| compound | space group | system | method | remark | computed bandgap energy [eV] | expt. |
|---|---|---|---|---|---|---|
| Al$_2$NP(10$\bar{1}$0) | R$\bar{3}$m | film thickness 4.6 Å | revPBE | - | 0.00 | - |
| MoSeTe | P$\bar{3}$m1 | - | PBE0@PBE | - | 1.53 | - |
| In$_2$Ga$_3$AlAs$_3$P$_3$ | Cm | - | rSCAN | - | 1.16 | - |
| ordered Mg$_{0.5}$Zn$_{0.5}$O | R$\bar{3}$m | - | HSE06@PBE | - | 4.17 | Mg0.5Zn0.5O (alloy): band gap = 4.5 eV (film) |
| LuGaO$_3$(001) | C2/m | film thickness 17.9 Å | HSE | - | 3.27 | - |
| ordered Si$_{0.5}$Ge$_{0.25}$Sn$_{0.25}$(11$\bar{2}$0) | R3m | slab thickness 8.2 Å, H-passivated | GGA-PBEsol | - | 1.05 | - |
| chalcopyrite BeSiAs$_2$(110) | - | film thickness 15.1 Å | HSE06@PBE | - | 1.04 | - |
| LaTiAl$_4$ | P6/mmm | - | GGA-PBEsol | - | 0.00 | - |
| K$_2$NaAu$_3$Sb$_2$ | R$\bar{3}$m | - | GGA-PBE | - | 0.87 | - |
| wurtzite magnesium telluride | - | - | LDA | - | 2.23 | band gap = 3.49 eV (β, wurtzite, direct) |
| TiNbCu4 | Amm2 | (110) surface, 7.7 Å film | GGA-PBEsol | - | 0.00 | - |
| ideal β-cristobalite germanium oxide | - | - | HSE06+D3(BJ) | - | 4.61 | GeO2 (rutile, P42/mnm): band gap = 4.68 eV |
| NiAs-type chromium monoantimonide(10$\bar{1}$0) | - | film thickness 3.4 Å | LDA | - | 0.00 | bulk CrSb (P63/mmc): band gap = 0 eV (a metal, no gap) |
| ordered MgSn$_{0.5}$Si$_{0.5}$N$_2$ | Pm | - | LDA | doubtful: the gap is so narrow that the bands may be crossed or inverted | 0.10 | - |
| Cd$_4$HfSnO$_8$ | P2/m | - | GGA-PBE | - | 0.86 | - |
| tetragonal rutile stannic oxide(100) | - | film thickness 9.7 Å | HSE | - | 2.88 | bulk SnO2 (rutile, P42/mnm): band gap = 3.7 eV |
| AgInS2 | R-3m | - | HSE06@PBE | doubtful: the step to a band edge, which was taken from another method's bands, may not hold here | 0.92 | AgInS2 (chalcopyrite, I-42d): band gap = 1.9 eV (direct, at unspecified low temperature, electroreflectance) |
| 1T-tin(IV) selenide | - | 2D sheet, 1 layer thick | LDA+SOC | - | 0.58 | bulk SnSe2 (1T layered hexagonal (trigonal), P-3m1): band gap = 1.0 eV (optical absorption) |
| Ga2TeSe | P3m1 | sheet, 2 layers | HSE06@PBE | - | 1.61 | GaTe0.5Se0.5 (alloy, monoclinic, C2/m): band gap = 1.8 eV (nanostructure, photoluminescence) |
| AlGaO$_3$(11$\bar{2}$0) | R3c | film thickness 4.9 Å | GGA-PBEsol | - | 2.07 | AlGaO3 (alloy, R-3c): band gap = 6.45 eV (film, XPS energy-loss onset) |
| Cu3TaSe3S | R3m | - | GGA-PBEsol | - | 1.58 | - |
| PbSiGe$_2$(11$\bar{2}$0) | P3m1 | film thickness 6.2 Å | optB88-vdW | - | 0.00 | - |
| ordered Sb$_2$S$_{1.5}$Se$_{1.5}$ | Pmc2$_1$ | 2D sheet, 1 layer thick | PBE+D3(BJ) | - | 1.04 | Sb2S1.5Se1.5 (alloy, Pnma): band gap = 1.33 eV (nanostructure, optical absorption) |
| alpha-lead monoxide | P4/nmm | 2D sheet, 1 layer thick | LDA | - | 2.57 | bulk PbO (tetragonal, P4/nmm): band gap = 1.9 eV (indirect) |